DFT results

When AsAu4Ca4P3 (No. 42) is calculated with PET-OMAD-S (machine-learned potential), the volume is 21 Å³ per atom.

We ran optB86b-vdW on CoNiCuIn (Pmmm) and found that its volume is 13 Å³ per atom.

When CuMnNi (No. 107) is calculated with MACE-MPA-0 (machine-learned potential), the volume is 12 Å³ per atom.

We ran HSE06 on AsLa4 (No. 221) and found that its volume is 40 Å³ per atom.

When Cr2N (P63/mmc) is calculated with r2SCAN, the volume is 9 Å³ per atom. Measurements on Cr2N (P-31m) find a volume of 9.97 Å³/atom (diffraction).

We ran vdW-DF2 on AlN2Sc (No. 115) (under 8 GPa pressure) and found that its volume is 13 Å³ per atom.

We ran r2SCAN+D3(BJ)-ATM on V2AlC MAX phase (P63/mmc) and found that its volume is 12 Å³ per atom.

We ran GAM on B2CoIr2Sc (No. 66) (-1% (010) biaxial strain) and found that its volume is 12 Å³ per atom.

When WTaAl2 (Cmmm) is calculated with HSE06, the volume is 16 Å³ per atom.

When Hf2S5SeTi (No. 1) is calculated with r2SCAN+D3(BJ), the volume is 22 Å³ per atom.

We ran LDA on silicon(IV) selenide (No. 72) (remark: doubtful: it relaxed to a cell whose proportions differ from the given one's by over 8%) and found that its volume is 26 Å³ per atom. Experiment gives SiSe2 (Ibam) a volume of 28.28 Å³/atom (diffraction).

When CdS2Sn (No. 156) is calculated with PBEsol, the volume is 25 Å³ per atom.